## Al8SSe5Te2, ultrathin sheet
HSE06@PBE results
calculated min. direct gap: 2.471 eV

## Pb3S2SeSn3Te3 (Cm, #8)
rVV10 results
calculated min. direct gap: 0.311 eV

## PbFCl (F-43m)
PBEsol results
calculated min. direct gap: 4.044 eV
experimental value: PbFCl (P4/nmm): band gap 5.2 eV (single crystal, reflection spectroscopy)

## α-quartz silica (P3221, #154), (11-20) biaxial strain, ε = +0.75%
PBE+D3(BJ) results
calculated min. direct gap: 6.046 eV
experimental value: unstrained SiO2 (P42/mnm): optical gap 8.75 eV (single crystal, 290 K, optical absorption threshold)